We ran DFT (PBE) on tetragonal BaMoO4 and found that its cell volume per atom is 17.3 A^3/atom. Experiment gives it a volume of 16.67 Å³/atom (298 K, diffraction).
When zinc-blende BeSe (F-43m) is calculated with RPBE, the formation energy from the elements is -0.74 eV atom⁻¹.
When Heusler Fe2VSn is calculated with HSEsol, the μ_spin(Fe) is 2.66 Bohr magnetons and the μ_spin(V) is 0.00 Bohr magnetons.
We ran r2SCAN0 on Ba6BiB3S12 (P21/c) (on the r2SCAN+rVV10 structure) and found that its calculated Eg (direct) is 4.38 eV.
We ran r2SCAN+rVV10 on Lu5Si3 (#193) and found that its cell volume per atom is 22.0 A^3/atom. In the lab, it shows a volume of 22.35 Å³/atom (diffraction).
When CuHg(SeO3)2 (#14) is calculated with B3LYP (remark: it relaxed far from the starting structure), the cell volume per atom is 17.9 A^3/atom. In experiments on CuHg(SeO3)2 (P21/c), the volume is 14.51 Å³/atom (293 K, diffraction).
We ran r2SCANh on cotunnite-type BaH2 and found that its calculated Eg (direct) is 4.48 eV.
We ran vdW-DF2 on MnPd (#221) (remark: in its own antiferromagnetic order) and found that its net magnetization is 0.00 μB per atom.
We ran MS2 on NiPS3 (C2/m) and found that its formation energy from the elements is -0.41 eV atom⁻¹.
We ran DFT-LDA on Ag and found that its isotropic modulus of rigidity is 38.5 GPa, its isotropic Young's modulus is 106 GPa, its aggregate Poisson's ratio is 0.374, its stiffness matrix element C11 is 167 GPa, its stiffness matrix element C12 is 126 GPa and its stiffness matrix element C13 is 126 GPa. In experiments on it, the shear modulus is 30.3 GPa (fcc), the Young's modulus is 80 GPa (bulk), the Poisson's ratio is 0.38 (bulk), the C11 is 120 GPa (fcc, single crystal, 298 K) and the C12 is 93.4 GPa (A1, single crystal, 298 K, adiabatic).
We ran r2SCAN0 on zinc-blende CdSe and found that its calculated Eg (direct) is 2.40 eV. Experimentally, it has a band gap of 1.7 eV (sphalerite, 300 K, direct).
We ran BLYP on Ba4Ge3S9Cl2 (#173) and found that its cell volume per atom is 31.6 A^3/atom. Measurements on Ba4Ge3S9Cl2 (P63) find a volume of 27.96 Å³/atom (293 K, diffraction).
When BaHgSe2 (#26) is calculated with r2SCAN meta-GGA, the calculated Eg (direct) is 1.23 eV. As measured, it has a band gap of 1.56 eV (optical diffuse reflectance spectroscopy).
We ran r2SCAN+rVV10 on B1 AgCl and found that its longitudinal wave velocity vl is 3.42 km/s, its vT is 1.22 km/s and its Debye temperature TD is 143 K. When it is measured, the longitudinal speed of sound is 3.132 km/s (rock salt, 293 K, Hill average of single-crystal constants, ultrasonic pulse), the transverse speed of sound is 1.206 km/s (rock salt, 300 K, Hill average of single-crystal constants, ultrasonic pulse) and the Debye temperature is 183 K.
We ran PBE0 on PbF2 (#225) and found that its frequency of the q = 0 transverse optical mode is 90.1 1/cm. Experimentally, PbF2 (Fm-3m) has a zone-centre TO phonon of 103 cm⁻¹ (fluorite, F1u mode, infrared).
We ran DFT (PBEsol) on half-Heusler ZrNiSn (#216) and found that its cell volume per atom is 18.6 A^3/atom. Measurements on ZrNiSn (F-43m) find a volume of 19.04 Å³/atom (diffraction).
We ran LAK on rhombohedral Bi2Te3 (R-3m) (remark: without LO-TO splitting) and found that its highest-frequency Γ mode without LO–TO splitting is 136 1/cm. Measurements on it find a highest zone-centre phonon of 133 cm⁻¹ (rhombohedral, 300 K, Raman).
When Tl2Hg3Se4 (#15) is calculated with optB88-vdW, the formation energy from the elements is -0.24 eV atom⁻¹.
We ran CAM-B3LYP on Li2SO4·H2O (#4) (at the r2SCAN geometry) and found that its calculated energy band gap is 10.85 eV.
We ran G0W0@r2SCAN, plus r2SCAN's shift by spin-orbit coupling on SrSn2Se4 (#43) (based on the r²SCAN-rVV10 crystal structure) (remark: it relaxed far from the starting structure) and found that its calculated energy band gap is 2.20 eV.
We ran PBE0 on Mn3Sn (#194) and found that its formation energy from the elements is -0.05 eV atom⁻¹.
We ran rev-vdW-DF2 on Sc5Ge3 (#193) and found that its formation energy from the elements is -0.88 eV atom⁻¹.
When RbPb2Cl5 (P21/c) (on the r2SCAN+rVV10 structure) is calculated with PBE0, the calculated Eg (direct) is 5.43 eV. Experiment gives it a band gap of 4.83 eV (monoclinic).
When TiOCl (#59) is calculated with HSE06+D3, the calculated energy band gap is 2.28 eV. In the lab, TiOCl (Pmmn) shows a band gap of 2.0 eV (orthorhombic FeOCl type, optical spectroscopy).
When HoIr (#221) is calculated with optB88-vdW, the cell volume per atom is 19.7 A^3/atom. Measurements on it find a volume of 19.36 Å³/atom (diffraction).
We ran B3LYP on X2-Y2SiO5 (C2/c) and found that its cell volume per atom is 13.8 A^3/atom. As measured, it has a volume of 13.83 Å³/atom (diffraction).
When Ba2GdInSe5 (#36) is calculated with DFT (PBEsol), the formation energy from the elements is -1.65 eV atom⁻¹.
We ran DFT (PBEsol) on LiBaF3 (Pm-3m) and found that its cell volume per atom is 12.4 A^3/atom.
We ran BLYP on Ba2ZnWO6 (#225) and found that its formation energy from the elements is -2.54 eV atom⁻¹.
When euclase (BeAlSiO4(OH)) is calculated with revPBE+D3, the stiffness matrix element C33 is 304 GPa, the stiffness matrix element C44 is 102 GPa and the stiffness matrix element C66 is 75.9 GPa.
We ran vdW-DF2 on SeO2 (P42/mbc) and found that its calculated energy band gap is 2.97 eV.
When C16 Zr2Ni (I4/mcm) is calculated with r2SCAN+rVV10, the isotropic modulus of rigidity is 18.6 GPa, the isotropic Young's modulus is 53.1 GPa, the aggregate Poisson's ratio is 0.430, the stiffness matrix element C11 is 170 GPa, the stiffness matrix element C12 is 138 GPa and the stiffness matrix element C13 is 90.6 GPa. Experimentally, it has a C11 of 154.77 GPa (single crystal, 293 K), a C12 of 128.2 GPa (single crystal, 293 K) and a C13 of 85.7 GPa (single crystal, 293 K). Experimentally, Zr2Ni (I4/mcm) has a Young's modulus of 76.82 GPa (polycrystal, film, nanoindentation).